DFT results

PET-OMat-S (machine-learned potential) predicts that a Fe-on-Rh substitution in Hf3RhCu2Al3 (No. 157) (substitution level 1/6) has a ΔE_sub of 1.5 eV.
GGA-PBEsol predicts that Y substituting for Cr in C40 CrSi2 (P6222) (5.56% Y) has a calculated HOMO-LUMO gap of 0.000 eV.
vdW-DF-cx gives a (110)-oriented slab of Ru3Ir2NiAl2 (~8 Å thick, indexed on the ordered crystal's axes) a N(E) within ~0.2 eV of EF of 1.040 states/eV per atom.
MS-PBEl predicts that Ti2WCo9 (No. 160) has a N(E) within ~0.4 eV of EF of 0.830 states/eV per atom.
r²SCAN gives a neutral Al vacancy (site 2 of 4) in Sc3InAl4N8 (Cm) (32-atom cell) (remark: doubtful: the moment doesn't fit the electron count, so bands are partly filled on this k-mesh) a net μ_spin per cell of 2.75 μ_B and a maximum site-projected spin moment of 0.465 μ_B.
In experiments on TiFe2Ga (Fm-3m), the volume is 12.54 Å³/atom (diffraction). r²SCAN predicts that Heusler TiFe2Ga (remark: doubtful) has a V/N of 13 Å³ per atom.
rev-vdW-DF2 predicts that a nanosheet of manganese disulfide (MnS2) (No. 186) (2-layer stack) has a net magnetic moment μ of 0.9 μB/atom.
HISS gives a neutral missing Cl atom in a sheet of CaMnCl6 (supercell size: 32 atoms) an electron affinity of 6.4 eV.
SOGGA gives Co3NiSiGe (No. 31) a net magnetic moment μ of 0.3 μB/atom.
HISS predicts that the (110) surface of HgZnSSe (P2221) (4.1 Å film) has a calculated band-gap energy of 3.1 eV.
r2SCAN+SOC predicts that the (101) surface of Zr4PdAg (P4/mmm) (12.6 Å film) (remark: doubtful: it includes the strain energy of another functional's geometry) has a surface energy γ of 2.0 J m-2.
GGA-PBEsol gives a Mg-on-Ca substitution (8-fold site) in Ca2Ir2GaSi (No. 99) (substitution level 1/8) a ΔE_sub of 0.6 eV.
PET-OMat-S (machine-learned potential) gives a (100)-oriented surface of VCu2 (No. 139) (8.8 Å slab) a surface energy γ of 2.1 J m-2.
GGA-PBEsol gives Cd2Si2PAs3 (C2) a V/N of 23 Å³ per atom.
r²SCAN gives a (100)-oriented surface of Sr2HfSnO6 (No. 87) (5.7 Å slab) an electron affinity of 2.1 eV.
HSE predicts that a Cl-on-S substitution in Ta2NbIn2S6 (No. 5) (substitution level 1/18) has a N(E) within ~0.4 eV of EF of 0.168 states/eV per atom.